DFT results

compound  space group  system  method  volume [Å³/atom]  experiment
α-Zr  P63/mmc  ε_[0001] = +0.5%, uniaxial  PBE  23.5  unstrained Zr (P63/mmc): volume = 23.28 Å³/atom (diffraction)
GaAl5N4As2  P3m1  +3% biaxial strain in the (0001) plane  PET-OMAD-S (machine-learned potential)  14.5  -
Cd2MgO4Zn  Pm  -  PBE  14.4  -
GeO4Si  P63mc  -  r²SCAN  18.7  -
In3GaP3Sb  Pm  -  PBEsol  26.2  -
Al3In5N4P4  P3m1  -  PET-OMAD-S+D3(BJ) (machine-learned potential)  17.8  -
HfO4Sn  Cmmm  -  AM05  12.6  -
MgZnAsCl  P3m1  -  PBEsol  25.5  -
Si4TaTiZr2  Pm  ε_[100] = +1%, uniaxial  PET-OMat-S (machine-learned potential)  16.5  -
GdScO3  Pnma  +0.8% uniaxial strain along [010]  PET-OMat-S (machine-learned potential)  12.8  unstrained GdScO3 (Pnma): volume = 12.47 Å³/atom (diffraction)
NiZnZr6  Pm-3  ε_[111] = -0.8%, uniaxial  PET-MAD-S 1.6 (machine-learned potential)  20.1  -
HfZr2Nb2N5  R3m  +0.8% biaxial strain in the (0001) plane  PBE  11.6  -
antiperovskite CInY3  -  -  optB88-vdW  23.6  -
NbO6Pb2Zr  P4/mmm  -  PET-OMAD-S (machine-learned potential)  13.7  -
O4Rb2W  C2/m  biaxial ε∥ = +2.25%, (001) plane  PBEsol  20.7  unstrained O4Rb2W (C2/m): volume = 20.38 Å³/atom (diffraction)
C3Li2Sn2  R3m  at 2 GPa  PBEsol  13.6  -